According to PBEsol+D3(BJ), GaAl₂P₃ (I-4m2) ((001) biaxial strain, ε = +1%) has an atomic volume of 20.3 Å^3/atom.
At the r2SCAN level, Si₂SnGe (Cc) shows an atomic volume of 24.0 Å^3/atom.
At the r²SCAN+D3(BJ) level, GeSSe (P3m1) shows an atomic volume of 21.3 Å^3/atom.
According to PBEsol, Hf₂RhNi (P4/mmm) has an atomic volume of 16.2 Å^3/atom.
At the OFR2 level, Zr₂CO (R-3m) (uniaxially strained by -1% along [0001]) shows an atomic volume of 12.4 Å^3/atom.
At the r2SCAN level, BaScNi₂Si₂ (P4mm) shows an atomic volume of 20.4 Å^3/atom.
At the HISS level, Mg₃Cd₃Zn₄Sn₂ (I4/mmm) shows an atomic volume of 20.2 Å^3/atom.
At the PBEsol level, Mg₃ZnO₄ (Cmmm) ((001) biaxial strain, ε = +2.4%) shows an atomic volume of 9.8 Å^3/atom.
At the r²SCAN+SOC level, HfZr₃CN₃ (P3m1) shows an atomic volume of 12.2 Å^3/atom.
At the HSE06 level, Al₃NPAs (P3m1) (P = 8 GPa) shows an atomic volume of 16.3 Å^3/atom.
At the PET-MAD-S 1.6 (machine-learned potential) level, orthorhombic-II hafnium dioxide shows an atomic volume of 9.9 Å^3/atom. Experiment gives HfO2 (P21/c) a volume of 11.53 Å³/atom (diffraction).
At the BLYP level, Nb₂Si (I4/mcm) shows an atomic volume of 17.1 Å^3/atom.